DFT results

With GGA-PBEsol, we obtain for As2CaMgRb2 in P-4m2 an elastic constant C33 of 37.55 GPa, an elastic constant C44 of 9.93 GPa, a VRH Poisson's ratio of 0.254, a polycrystalline longitudinal sound velocity of 3.587 km s⁻¹, a speed of sound (shear waves, polycrystal) of 2.060 km s⁻¹ and an elastic Debye temperature θ_D of 217.2 K.
Calculations on AuBaSi in P-6m2 with r2SCAN meta-GGA yield a basal-plane ρλ of 12.24 10⁻¹⁶ Ω m² and a c-axis resistivity–mean free path product of 79.18 10⁻¹⁶ Ω m².
Calculations on Cl3IPt in C2/m with rVV10 yield a CBM effective mass of 0.51 m₀.
With r2SCAN meta-GGA, we obtain for Ca4CdSe6Sr in C2/m (-3.6% biaxial strain in the (010) plane, other dimensions held) a lowest q = 0 optical phonon frequency ν_opt (minus sign if imaginary) of 61.75 1/cm, a mean high-frequency relative permittivity of 5.628 and an isotropically averaged refractive index n(λ → ∞) of 2.372.
Calculations on Mn3Nb2Ru3TaTi3 in Cmm2 with HSE06 hybrid DFT yield a volume of 14.2 Å³ per atom.
With rVV10, we obtain for Se5Zr in Cmcm (-2.4% uniaxial strain along [001]) (remark: without LO-TO splitting) an ω_max(Γ) of 282 1/cm.
With HISS, we obtain for In6P5Sb in C222 (on the lattice of In6P5As) a theoretical direct band gap of 1.450 eV. Experiment gives In6P5Sb (alloy, F-43m) a band gap of 1.03 eV (film, 10 K, fit to optical absorption spectrum).
With HSE06 hybrid DFT, we obtain for D022 MoNi3 an elastic Debye temperature θ_D of 474.9 K.
With r2SCAN meta-GGA, we obtain for RhPdCuAl in F-43m (at 6 GPa) (remark: without LO-TO splitting) an ω_max(Γ) of 303 1/cm.
Calculations on S2TeZn3 in I-4m2 with r2SCAN-L yield a CBM effective mass of 0.16 m₀.
With GGA-PBEsol, we obtain for BaAg3Si in I4mm a volume of 22.3 Å³ per atom.
With HSE06 hybrid DFT, we obtain for AgAu2Cu in Cmmm a lowest q = 0 optical phonon frequency ν_opt (minus sign if imaginary) of 43.69 1/cm.
With GGA-PBEsol, we obtain for Ba2CuMg in R3m an elastic constant C13 of 7.35 GPa, an elastic constant C33 of 15.99 GPa, an elastic constant C44 of 5.69 GPa, a VRH Poisson's ratio of 0.362, a polycrystalline longitudinal sound velocity of 2.225 km s⁻¹ and a speed of sound (shear waves, polycrystal) of 1.035 km s⁻¹.
Calculations on InV2 in I4/mmm (-1.5% uniaxial strain along [001]) with HISS yield a volume of 15.4 Å³ per atom.
Calculations on LaPd4Cu in Cmmm with r2SCAN+SOC yield an electronic DOS in a window of about ±0.2 eV centered on the Fermi energy of 0.424 states/eV per atom.
With DFT-LDA, we obtain for C6LaRh3Y2 in C2 an electronic DOS in a window of about ±0.4 eV centered on the Fermi energy of 0.220 states/eV per atom.
With r2SCAN meta-GGA, we obtain for Nb2MoCo in P4/mmm (+1.2% uniaxial strain along [001]) an electronic DOS in a window of about ±0.2 eV centered on the Fermi energy of 0.603 states/eV per atom, a mean Fermi velocity ⟨v_F⟩ of 3.904 10⁵ m/s, a spin polarization near E_F of 50.22 %, a maximum spin magnetic moment on a single atom of 1.609 μB, an elastic strain energy of 1.898 meV atom⁻¹ and a uniaxial stress (tension positive) of 3.036 GPa.
With r2SCAN meta-GGA, we obtain for Ge3PtSr in I4mm an electronic DOS in a window of about ±0.2 eV centered on the Fermi energy of 0.320 states/eV per atom.
With GGA-PBEsol, we obtain for AsC2GaV4 in P-6m2 a lowest q = 0 optical phonon frequency ν_opt (minus sign if imaginary) of 108.9 1/cm, a phonon-induced electrical resistivity parallel to the basal plane at 300 K of 21.03 μΩ-cm, a c-axis ρ_e-ph at 300 K of 79.94 μΩ-cm, a dimensionless electron–phonon coupling λ_el-ph of 0.369 and an electron mean free path (EMFP) at 300 K of 5.231 nm.
Calculations on orthorhombic Cu2GeSe3 (-1% biaxial strain in the (010) plane) with r2SCAN meta-GGA yield a lowest q = 0 optical phonon frequency ν_opt (minus sign if imaginary) of 51.11 1/cm.
Calculations on BaPbSSe in R3m with HSE06 hybrid DFT yield a volume of 31.2 Å³ per atom.
Calculations on GeRu2SiY in Fmm2 with AM05 yield an electronic DOS in a window of about ±0.4 eV centered on the Fermi energy of 0.534 states/eV per atom.
Calculations on CoLi3O4 in Cmmm (on the lattice of Li3IrO4) with r2SCAN meta-GGA yield a lowest q = 0 optical phonon frequency ν_opt (minus sign if imaginary) of -32.04 1/cm.
With vdW-DF3-opt2, we obtain for hcp Ru a lowest q = 0 optical phonon frequency ν_opt (minus sign if imaginary) of 196.2 1/cm.